1. inverse perovskite Ba₃PbO: N12 volume 32.5 Å^3/atom [experiment: volume = 32.54 Å³/atom (diffraction)]
2. Pd2 Sr1 Zr1 (space group No. 123), (1 1 0) slab, 7.2 Å film: mBEEF (remark: doubtful: it includes the strain energy of another functional's geometry) E_surf 0.80 J m⁻²
3. ZrInSb2 (space group Amm2), neutral Zr-on-Sb antisite (5-fold site), 24-atom cell: r2SCAN+D3(BJ)-ATM+SOC density of electronic states g(E) within roughly 0.4 eV on either side of the Fermi level 0.436 states/eV per atom
4. S3 Zr1 (space group No. 11): HSE06 calculated maximum gap around the Fermi energy 2.009 eV, calculated E_gap (HOMO-LUMO) 2.009 eV [experiment: optical gap = 2.2 eV (ZrSe3 type, optical absorption)]
5. alpha-PbO (space group P4/nmm), Mn substituting for Pb, 1 in 16: r2SCAN+rVV10 (remark: doubtful: the run may have ended in a false, metastable or unconverged electronic or spin state) avg. dopant–NN distance (4 neighbors) 1.905 Å
6. CrNiP (space group Pnma), (001) surface, 10.0 Å film: HSE06 (remark: not the ground state) density of electronic states g(E) within roughly 0.2 eV on either side of the Fermi level 0.170 states/eV per atom, spin polarization around the Fermi energy 54.86 %, maximum local spin moment 3.425 μB
7. Ge4 Nb3 Ti3 (space group No. 5), Ga atom occupying a Ge lattice site (site 2 of 3), 1 in 12: PBEsol substitution energy 0.37 eV
8. ordered Hf₀.₅Ti₁.₅CN (space group No. 123), Ru atom occupying a Ti lattice site (next to 4 C and 2 N), 1 in 12: r²SCAN substitution energy 4.03 eV
9. Be1 Hg3 S4 (space group No. 1), In atom occupying a Hg lattice site (site 3 of 3), 1 in 12: r²SCAN substitution energy -0.65 eV
10. sodalite-type Ca₄Al₆O₁₃, As atom occupying an Al lattice site, 16.7% As: vdW-DF-cx calculated maximum gap around the Fermi energy 3.501 eV, calculated E_gap (HOMO-LUMO) 3.501 eV
11. cristobalite-like GeSe₂ (space group No. 122): HSE06 calculated maximum gap around the Fermi energy 2.271 eV, calculated E_gap (HOMO-LUMO) 2.271 eV [experiment: GeSe2 (amorphous): optical gap = 2.2 eV (optical absorption)]
12. NaFeGe2O6 (space group C2/c): PBEsol+U (remark: not the ground state) magnetic moment 0.50 μB/atom
13. rocksalt ZrN (space group No. 225), Lu atom occupying a Zr lattice site, 1 in 27: r²SCAN substitution energy -0.27 eV
14. Ag1 Nb1 Rb2 S4 (space group No. 70), (1 0 0) slab, 5.8 Å film: PET-OMat-S (machine-learned potential) E_surf 0.77 J m⁻²
15. Nb4AlC2P (space group P-6m2), (11-20) surface, 7.9 Å film: r²SCAN work function Φ 3.69 eV
16. ordered Hg₀.₅Zn₀.₅S (space group No. 26), Cu atom occupying a Zn lattice site, 1 in 8: rMS-RPBEl calculated maximum gap around the Fermi energy 0.723 eV, calculated E_gap (HOMO-LUMO) 0.000 eV
17. ordered W₀.₅Mo₂.₅Al (space group No. 115), Mn atom occupying a W lattice site, 1 in 4: MS-PBEl (remark: doubtful: it includes the strain energy of another functional's geometry) substitution energy 0.56 eV
18. AgFeS2O8 (space group C2/m): r²SCAN (remark: not the ground state) unit-cell edge length a 8.089 Å, lattice constant b 5.210 Å, lattice parameter c 7.260 Å
19. HfTi3Pd2 (space group P4mm): r²SCAN density of electronic states g(E) within roughly 0.2 eV on either side of the Fermi level 0.640 states/eV per atom
20. Sn1 Ti2 Zn1 (space group No. 139), (1 0 0) slab, 4.0 Å film: r²SCAN average distance from each atom to its closest neighbor 2.772 Å, film thickness measured between the outermost atomic centers 2.472 Å, minimum nearest-neighbour distance 2.734 Å
21. S8 Sn1 Ti2 W1 (space group No. 12), neutral W self-interstitial, 36-atom cell: r2SCAN+SOC density of electronic states g(E) within roughly 0.4 eV on either side of the Fermi level 0.319 states/eV per atom
22. C3 Hf2 N1 Ti2 (space group No. 166): MACE-MPA-0 (machine-learned potential) ΔH_f -1.12 eV/atom
23. Ca1 H1 P1 Zn1 (space group No. 186), neutral H monovacancy, 32-atom cell: r²SCAN net spin magnetization integrated over the cell 1 μB, maximum local spin moment 0.102 μB
24. Ag1 In1 (space group No. 11), (1 0 0) slab, 9.7 Å film: PET-OMAD-S (machine-learned potential) E_surf 0.56 J m⁻²